DFT results

| crystal | space group | system | method | result | experimental value |
|---|---|---|---|---|---|
| Pb3PSb | Pmm2 | - | PET-OMAD-S (machine-learned potential) | ΔH$_f$ 0.20 eV atom⁻¹ | - |
| Ta$_2$PdS$_6$ | C2/m | +3% uniaxial strain along [010] | PBE+D3(BJ) | average volume per atom 19.0 Å³/atom | unstrained Ta2PdS6 (C2/m): volume = 19.25 Å³/atom (diffraction) |